First-principles data

Compound & Symmetry & System & Method & Remark & Result & experimental value \\
\hline
Ir (iridium) & - & +3% biaxial strain in the (110) plane & MN12-SX & - & density of states N(E) averaged over approximately E_F ± 0.2 eV 0.661 states/eV per atom; Fermi velocity averaged over the Fermi surface 10.10 10⁵ m/s & - \\
Ge2MnSe4 & C2/m & spins up-up-down & BEEF-vdW & - & total magnetic moment per atom 0.10 μ_B/atom & - \\
HfZr2Se6 & P-31c & +2% biaxial strain in the (0001) plane, other dimensions held & PET-MAD-S 1.6+D3(BJ) (machine-learned potential) & - & energy difference ΔE with respect to the unstrained lattice 8.409 meV per atom; average in-plane stress (tensile positive) 2.591 GPa & - \\
BeHg3S4 & R3m & - & PET-OMAD-S (machine-learned potential) & - & wavenumber of the lowest-lying optical phonon at the Brillouin zone centre (negative if imaginary) 17.14 cm^-1 & - \\
Be2Sn2P3Sb & C2 & - & vdW-DF2 & without LO-TO splitting & top zone-centre optical mode 488 cm^-1 & - \\
PuIn2 & P6/mmm & - & SevenNet-l3i5 (machine-learned potential) & not the ground state & E_form -0.20 eV per atom & - \\
tetragonal Cu3AsS4 & - & +2.4% biaxial strain in the (100) plane, other dimensions held & DFT (r2SCAN) & - & density of states N(E) averaged over approximately E_F ± 0.2 eV 0.110 states/eV per atom; average in-plane stress (tensile positive) 3.801 GPa & - \\
Ti6RhPd & Pm-3 & - & hybrid DFT (HSE06) & - & E_form -0.40 eV per atom & - \\
TaWCo2 & P21/m & - & DFT (r2SCAN) & - & calculated density 14.83 g/cm^3; mean nearest-neighbour (NN) spacing 2.488 angstrom; unit-cell edge length a 4.891 angstrom; cell parameter along the b axis 4.182 angstrom; c 5.516 angstrom; angle β between the conventional lattice vectors a and c 106.7 ° & - \\
2H-SnS2 & P-3m1 & - & rev-vdW-DF2 & - & volume per atom 23.0 Å3/atom & - \\
MgCd2HgTe4 & P3m1 & - & DFT (r2SCAN) & doubtful: two programs disagree under PBEsol & calculated electronic band gap 0.78 eV & - \\
ordered Sn2.5Si0.5N4 & R-3m & - & GLLB-SC & - & m_h* (harmonic average over directions) 0.989 m_0 & - \\
CeRuAsO & P4/nmm & - & DFT-PBEsol & - & transverse acoustic velocity v_T in polycrystalline form 2.799 km s⁻¹; Debye temperature from elastic constants 365.8 K & - \\
Hf6TlGaN & F-43m & - & LAK & doubtful: it includes the strain energy of another functional's geometry & E_form -0.35 eV per atom & - \\
Mn2IrCo2PdAl2 & P-4m2 & - & DFT-PBEsol & - & volume per atom 12.6 Å3/atom & - \\
SnZrTi2O8 & P422 & - & DFT-PBEsol & - & volume per atom 10.4 Å3/atom & - \\
Sc3Co2Zn & P4/mmm & spins ferromagnetic & hybrid DFT (HSE06) & - & calculated electronic band gap 0.00 eV & - \\
KLaSn2O6 & I-42m & +2% biaxial strain in the (001) plane, other dimensions held & HSE06@PBE & - & calculated minimum direct energy gap 2.851 eV & - \\
Ti2NbSb & Ama2 & - & hybrid DFT (HSE06) & - & calculated electronic band gap 0.00 eV & - \\
Zr3Ru2Cu & P4/mmm & - & optB88-vdW & - & density of states N(E) averaged over approximately E_F ± 0.2 eV 0.635 states/eV per atom & - \\
B20 iron monosilicide & - & - & HSEsol & - & calculated minimum direct energy gap 1.450 eV; median ħω of optical transitions 3.721 eV & smallest direct gap = 0.07 eV (cubic FeSi (B20), single crystal, 7 K, spectroscopic ellipsometry) \\
oxammite (C2H10N2O5) & - & at 2 GPa & rVV10 & - & electron effective mass 1.68 m_0 & - \\
PuSb & Fm-3m & - & DFT-PBEsol & - & bulk modulus 65 GPa & bulk modulus = 68 GPa \\
γ-zirconium monohydride & P4_2/mmc & - & rSCAN & - & volume per atom 13.1 Å3/atom & volume = 13.01 Å³/atom (diffraction) \\